Computed values

AgAlGeO4 in I-4, +2.4% biaxial strain in the (001) plane, other dimensions held
functional: DFT-HSE06
calculated band-gap energy: 2.44 eV

Zn3Al2S5Se in R3, +3% biaxial strain in the (0001) plane
functional: TASK
photon energy at which the absorption coefficient reaches 10 μm⁻¹: 4.821 eV
reflectivity at 589 nm: 13.29 %
refractive index n (λ = 589 nm): 2.147
imaginary part of the refractive index at 589 nm: 0.000
refractive index n (λ = 193 nm): 2.800
imaginary part of the refractive index at 193 nm: 1.178

Co2Al2Cu3 in I4mm
functional: DFT-PBEsol
magnetic moment per atom: 0.23 Bohr magnetons per atom

Y4N3 in R-3m
functional: mTASK
average DOS within approximately ±0.2 eV of the Fermi level: 0.230 states/eV per atom

Cu3NbSe4 in I-42m
functional: DFT-r2SCAN
Voigt–Reuss–Hill shear modulus: 15.86 GPa
VRH Young's modulus: 44.29 GPa
C11: 86.38 GPa
C12: 63.91 GPa
C13: 62.19 GPa

NbCo3B2 in P6/mmm
functional: HSE12s
average DOS within approximately ±0.2 eV of the Fermi level: 0.289 states/eV per atom

Sc8AsP3Sb4 in I4/mmm
functional: DFT-r2SCAN
volume: 22.4 Å3/atom

HfRh5 in Cmmm
functional: DFT-r2SCAN
cell parameter a: 3.865 Å
cell parameter along the b axis: 11.74 Å
c: 3.869 Å
mass per unit volume: 13.11 g/cm3
average nearest-neighbor distance: 2.706 Å
minimum distance from Hf to its nearest neighbors: 2.735 Å

K2MgH4 in I4/mmm
functional: DFT-PBEsol
softest optical mode frequency at q = 0 (negative if unstable): 112.1 cm^-1
mean clamped-ion dielectric constant: 3.284
mean long-wavelength refractive index: 1.812
birefringence (ne − no): -0.031

Y2ScHf3Ir6 in Immm
functional: DFT-PBEsol
average DOS within approximately ±0.4 eV of the Fermi level: 0.630 states/eV per atom

MgCd3S4 in P2_1/m
functional: MACE-MPA-0 (machine-learned potential)
volume: 20.1 Å3/atom

BP in P6_3/mmc, -1.5% biaxial strain in the (0001) plane
functional: GFN1-xTB (tight binding)
volume: 16.5 Å3/atom
experimental value: unstrained BP (F-43m): volume 11.77 Å³/atom (diffraction)

Cs2AgBiCl6 double perovskite in Fm-3m, -0.75% biaxial strain in the (001) plane
functional: DFT-HSE06
calculated band-gap energy: 2.88 eV
experimental value: unstrained Cs2AgBiCl6 (elpasolite (double perovskite), Fm-3m): band gap 2.77 eV (powder, indirect)

CaZnOTe in P6_3mc
functional: DFT-PBEsol
effective mass of electrons: 0.23 m_e

HfTi2SnS8 in P3m1, at 2 GPa
functional: SCAN+rVV10
mh* (harmonic average over directions): 0.855 m_e

Mg2Ir2Ga3 in C2/m, +2.4% biaxial strain in the (001) plane
functional: DFT-PBEsol
average DOS within approximately ±0.2 eV of the Fermi level: 0.399 states/eV per atom
average in-plane normal stress (+ tensile, − compressive): 3.062 GPa

Fe2PtAu3Ir2 in Pmmm, +1.6% biaxial strain in the (010) plane
functional: DFT-PBEsol
cell parameter a: 3.993 Å
cell parameter along the b axis: 3.849 Å
c: 7.799 Å
mass per unit volume: 17.76 g/cm3
average nearest-neighbor distance: 2.722 Å
minimum distance from Au to its nearest neighbors: 2.724 Å

MnTe3 in P21/m
functional: r2SCAN+SOC
magnetic moment per atom: 0.66 Bohr magnetons per atom

Cr3As2O8 in P-1, on the lattice of Cu3As2O8
functional: r2SCAN+rVV10
magnetic moment per atom: 0.92 Bohr magnetons per atom

W2Ir3Co3 in Pm
functional: DFT-PBEsol
reflectivity at 589 nm: 63.56 %
refractive index n (λ = 589 nm): 5.204
imaginary part of the refractive index at 589 nm: 4.317
refractive index n (λ = 193 nm): 1.187
imaginary part of the refractive index at 193 nm: 2.595

Ag7AuGa2Sb in Cm
functional: MACE-MPA-0 (machine-learned potential)
formation energy: -0.02 eV/atom

Sc2AsSbO8 in Cmmm
functional: r2SCAN+rVV10
volume: 11.2 Å3/atom

Si3As4 in P-43m, -3% uniaxial strain along [111]
functional: PET-MAD-S 1.6 (machine-learned potential)
E_strain: 8.077 meV/atom
σ (uniaxial, tension positive): -3.936 GPa

YGa in Cmcm, -1% uniaxial strain along [100]
functional: PET-OMAD-S (machine-learned potential)
volume: 23.0 Å3/atom
experimental value: unstrained YGa (Cmcm): volume 23.79 Å³/atom (diffraction)